{"compound": "Sm₃Lu₃MoTe₂", "space_group": "Pnma, no. 62", "method": "DFT (r2SCAN)", "V/N [Å³/atom]": 27.6}
{"compound": "Ag₃TaS₄", "space_group": "Pmn2₁, no. 31", "method": "r2SCAN+rVV10", "V/N [Å³/atom]": 22.9}
{"compound": "hafnium oxyphosphate (Hf₂O(PO₄)₂)", "space_group": "C2/m, no. 12", "method": "DFT (r2SCAN)", "V/N [Å³/atom]": 13.0}
{"compound": "NaLiMn₃As₃", "space_group": "R3m, no. 160", "method": "DFT (r2SCAN)", "V/N [Å³/atom]": 20.3}
{"compound": "cesium tetrabromomanganate (Cs₂MnBr₄)", "space_group": "Pnma, no. 62", "method": "r2SCAN+rVV10", "V/N [Å³/atom]": 37.8, "experiment": "volume 38.27 Å³/atom (diffraction)"}
{"compound": "CaMnCuGe₂", "space_group": "I-4m2, no. 119", "method": "DFT (PBE)", "V/N [Å³/atom]": 18.2}
{"compound": "KV(SO4)2", "space_group": "C2/m", "method": "DFT (r2SCAN)", "V/N [Å³/atom]": 13.8}
{"compound": "Cs2NiAs2", "space_group": "Cmcm", "method": "DFT (r2SCAN)", "V/N [Å³/atom]": 32.4}
{"compound": "lead(IV) oxide (PbO₂)", "space_group": "P-62c, no. 190", "method": "DFT (PBE)", "V/N [Å³/atom]": 15.0, "experiment": "PbO2 (P42/mnm): volume 13.88 Å³/atom (diffraction)"}
{"compound": "lutetium oxide chloride (LuOCl)", "space_group": "P2₁3, no. 198", "method": "DFT (r2SCAN)", "V/N [Å³/atom]": 17.1}
{"compound": "NiThSe₃", "space_group": "Pnma, no. 62", "method": "DFT (r2SCAN)", "V/N [Å³/atom]": 22.5}
{"compound": "lead dibromide (PbBr₂)", "space_group": "Fm-3m, no. 225", "method": "vdW-DF-cx", "V/N [Å³/atom]": 32.4, "experiment": "PbBr2 (Pnma): volume 30.34 Å³/atom (diffraction)"}
{"compound": "CsZnSb", "space_group": "P6₃/mmc, no. 194", "method": "r2SCAN+rVV10", "V/N [Å³/atom]": 35.6}
{"compound": "Rb₂CuF₄", "space_group": "Cmce, no. 64", "method": "DFT (PBE)", "V/N [Å³/atom]": 18.4}
{"compound": "Y₂PtSn", "space_group": "Pmn2₁, no. 31", "method": "DFT (r2SCAN)", "V/N [Å³/atom]": 25.0}
{"compound": "CuTiCl6", "space_group": "P2", "method": "r2SCAN+U+rVV10", "V/N [Å³/atom]": 26.0}